DFT results

PET-MAD-S 1.6 (machine-learned potential) predicts that Al5AsSb4 in I-4m2 has a B0 of 54 GPa. PET-OMAD-S (machine-learned potential) gives TiWGeSi₃ in P4mm, #99 a G_Hill of 111.2 GPa, a VRH Young's modulus of 271.8 GPa, a c11 of 242.8 GPa, a c12 of 140.8 GPa, a c13 of 96.29 GPa and a c33 of 317.6 GPa. Measurements on unstrained SiC (P3m1) find a volume of 10.34 Å³/atom (diffraction). SG4 gives 33R-carborundum in R3m, #160 (biaxial ε∥ = +1.5%, (0001) plane) a volume per atom of 10.5 Å^3/atom. optPBE-vdW predicts that Si₅C in P3m1, #156 (biaxial ε∥ = -1.6%, (0001) plane) has a volume per atom of 16.8 Å^3/atom. v2-sregTM gives Ta₂WMoSe₈ in P3m1, #156 a mean density of states in a window of roughly ±0.4 eV centred on EF of 0.349 states/eV per atom. PET-OMat-S (machine-learned potential) predicts that Ba3Sb2 in P-3m1 has a B0 of 24 GPa. HSE06 hybrid DFT predicts that In₄Br₃Cl in Cm, #8 has a volume per atom of 33.4 Å^3/atom. r2SCAN meta-GGA predicts that Ta₂Ru₂IrCo₃ in C2/m, #12 has an electron-phonon coupling constant λ of 0.366 and an average distance an electron travels between collisions at 300 K of 6.504 nm. DFT-LDA gives TiNbCu₂ in P4/mmm, #123 a mean density of states in a window of roughly ±0.2 eV centred on EF of 0.920 states/eV per atom and an average Fermi velocity of 4.246 10⁵ m/s. In experiments on unstrained CdAl2Se4 (I-4), the band gap is 3.08 eV (13 K, optical energy gap). r2SCAN meta-GGA gives cadmium aluminum selenide (CdAl₂Se₄) in I4̄2m, #121 (lattice parameters set to CuAl₂Se₄ values) a calculated band gap Eg of 2.54 eV. In the lab, unstrained AlN (hexagonal, P63mc) shows a density of 3.26 g/cm³ (theoretical). r2SCAN meta-GGA gives AlN in Fm-3m (-1.2% biaxial strain in the (001) plane) a density of 4.210 g/cc, an average nearest-neighbor distance of 1.993 angstrom, a smallest first-neighbour distance of aluminum of 1.993 angstrom, a distance from Al to its farthest first-shell neighbor of 2.036 angstrom and a perpendicular strain ε⊥ along the (001) normal of 0.938 %. AM05 predicts that ZrTiTa₂Nb₄Ge₄ in I4mm, #107 has a calculated band gap Eg of 0.00 eV. HSE06 hybrid DFT predicts that TiZr₂N₃ in P6₃/mmc, #194 has a mean density of states in a window of roughly ±0.4 eV centred on EF of 0.401 states/eV per atom. GGA-PBEsol predicts that Sc₃Se₂S₂ in C2/m, #12 (+3% (001) biaxial strain, out-of-plane dimension fixed) has a mean density of states in a window of roughly ±0.2 eV centred on EF of 0.309 states/eV per atom, a strain energy of 18.50 meV per atom and an average in-plane normal stress (+ tensile, − compressive) of 4.480 GPa. GGA-PBEsol predicts that RuWP₂ in P6₃/mmc, #194 (remark: without LO-TO splitting) has a highest-frequency Γ mode without LO–TO splitting of 411 1/cm. r2SCAN meta-GGA gives Sn₅Se₄Te in Immm, #71 (remark: without LO-TO splitting) a highest-frequency Γ mode without LO–TO splitting of 147 1/cm. r2SCAN meta-GGA gives Fe₃Co₄Ge in P4/mmm, #123 (at 8 GPa) a volume per atom of 11.1 Å^3/atom. GGA-PBEsol predicts that InAl₅P₃Sb₃ in P3m1, #156 has a volume per atom of 25.3 Å^3/atom. In the lab, AgAlSe2 (I-42d) shows a band gap of 2.55 eV. r2SCAN meta-GGA predicts that silver aluminium diselenide (AgAlSe₂) in R3̄m, #166 has a calculated smallest direct gap of 1.770 eV. r2SCAN meta-GGA gives Mn2AlGe in I4mm (remark: doubtful: the average over energy may be far from the value at the Fermi level itself, and can even change the other way) a mean density of states in a window of roughly ±0.2 eV centred on EF of 0.588 states/eV per atom. Experimentally, unstrained In2O3 (R-3c) has a volume of 12.61 Å³/atom (diffraction). GGA-PBEsol gives corundum-type In2O3 in R-3c (-0.75% biaxial strain in the (11-20) plane) a volume per atom of 12.6 Å^3/atom. r2SCAN meta-GGA gives Sn6GeSi3 in R3m a formation energy of 0.16 eV atom⁻¹. r2SCAN meta-GGA predicts that BaSrH₃Cl in C2/m, #12 has an average nearest-neighbor distance at the 14-coordinate Cl site of 3.385 angstrom. r2SCAN meta-GGA gives In2Al3P2As3 in R3m an average electron effective mass of 0.36 m₀. sX-LDA predicts that B3PAsSb in P3m1 has a volume per atom of 13.8 Å^3/atom. DD-RSH-CAM predicts that SrNiF₆ in R3̄, #148 has a calculated smallest direct gap of 8.284 eV. r2SCAN meta-GGA predicts that MgZn₂O₃ in I4/mmm, #139 (biaxial ε∥ = +1.5%, (001) plane) has a strain energy of 3.364 meV per atom and an average in-plane normal stress (+ tensile, − compressive) of 3.639 GPa. PET-MAD-S 1.6 (machine-learned potential) gives SrCaF₄ in Cmmm, #65 a volume per atom of 17.7 Å^3/atom. SevenNet-0 (machine-learned potential) predicts that CoPtW₂P₄ in P3̄m1, #164 (remark: doubtful: it relaxed to a cell whose proportions differ from the given one's by over 8%) has a volume per atom of 14.6 Å^3/atom. r2SCAN+rVV10 gives selenium monosulfide (SeS) in P1, #1 (biaxial ε∥ = -1.5%, (010) plane) (remark: doubtful: it relaxed to a cell whose proportions differ from the given one's by over 8%) a calculated smallest direct gap of 2.054 eV. r2SCAN meta-GGA gives ScAl₂N₃ in Cmc2₁, #36 a density of 3.397 g/cc, an average nearest-neighbor distance of 1.925 angstrom, an a of 3.237 angstrom, a lattice parameter b of 17.26 angstrom, a c of 4.932 angstrom and an average nearest-neighbor distance at the 4-coordinate Al site of 1.905 angstrom. GGA-PBEsol gives Sc₃Rh₂In₃ in P6̄2m, #189 a phonon-limited in-plane resistivity ρab at 300 K of 31.67 micro-ohm cm, a c-axis ρe-ph at 300 K of 19.28 micro-ohm cm, an electron-phonon coupling constant λ of 0.408 and an average distance an electron travels between collisions at 300 K of 5.315 nm.